{"compound": "Ni2AgSn2", "space_group": "P3m1", "method": "RPBE", "enthalpy of formation [eV per atom]": -0.12}
{"compound": "WC-type TaN", "method": "CHGNet 0.3.0 (machine-learned potential)", "lowest zone-center optical phonon frequency (negative if imaginary) [cm⁻¹]": 393.9}
{"compound": "CdZn5O6", "space_group": "P3m1", "system": "-1.5% isotropic strain within the (0001) plane", "method": "HSE06@PBE", "computed band gap E_g [eV]": 1.69}
{"compound": "TaNb4P5", "space_group": "P-6m2", "system": "+2% biaxial strain in the (0001) plane", "method": "DFT-PBEsol", "a-axis length [angstrom]": 3.353, "unit-cell edge length c [angstrom]": 16.36, "density ρ [g/cm³]": 7.375, "nearest-neighbor distance averaged over all atoms [angstrom]": 2.534, "shortest Nb nearest-neighbour distance [angstrom]": 2.533, "longest Nb–neighbour distance in the first coordination sphere [angstrom]": 2.535}
{"compound": "Mg2TlAlCl8", "space_group": "Cmmm", "system": "pressurized to 1 GPa", "method": "DFT-PBEsol", "electron band mass [m0]": 0.55}
{"compound": "MnFe2", "space_group": "P-3m1", "method": "DFT-PBE", "density of states N(E) averaged over approximately E_F ± 0.2 eV [states/eV per atom]": 1.225, "⟨v_F⟩ [10⁵ m/s]": 2.768, "spin polarization P close to the Fermi level [%]": 51.79, "largest local magnetic moment (spin contribution) [Bohr magnetons]": 2.087}
{"compound": "TiNi4As2", "space_group": "P42/mnm", "system": "uniaxially strained by +3% along [110], zero transverse strain", "method": "DFT-PBE", "density of states N(E) averaged over approximately E_F ± 0.4 eV [states/eV per atom]": 0.909, "strain energy E_s [meV atom⁻¹]": 8.200, "uniaxial stress (tension positive) [GPa]": 6.206}
{"compound": "fcc Al", "system": "initially FCC", "method": "DFT-PBE", "average volume per atom [Å^3/atom]": 16.5, "observed": "volume 16.60 Å³/atom (diffraction)"}
{"compound": "AgCuMnO3", "space_group": "Pnna", "method": "DFT (r2SCAN)", "largest local magnetic moment (spin contribution) [Bohr magnetons]": 3.630}
{"compound": "TaNbTe4", "system": "sheet", "method": "HSEsol", "computed band gap E_g [eV]": 0.00}
{"compound": "Ge8S2Se5Te", "space_group": "Pm", "system": "uniaxially strained by +2% along [100], zero transverse strain", "method": "rev-vdW-DF2", "remark": "doubtful: the result may have an error that comes from the set-up or the analysis", "electron band mass [m0]": 0.28}
{"compound": "Ti3NbN4", "space_group": "P4/mmm", "system": "uniaxial [110] strain of -1.2%", "method": "SevenNet-l3i5 (machine-learned potential)", "strain energy E_s [meV atom⁻¹]": 2.012, "uniaxial stress (tension positive) [GPa]": -5.558}